crystal	space group	system	method	result	measured
Pb2SnSe3	No. 11	-	HISS	calculated band gap 0.34 eV	Pb2SnSe3 (alloy, Fm-3m): band gap 0.1 eV (film, doped, 2 K, infrared Landau-level magneto-spectroscopy)
1T-TiS2	No. 164	+2.4% shear strain between [1-100] and [11-20]	GFN1-xTB (tight binding)	lowest optical phonon at the zone centre (negative if imaginary) 219.3 cm⁻¹	-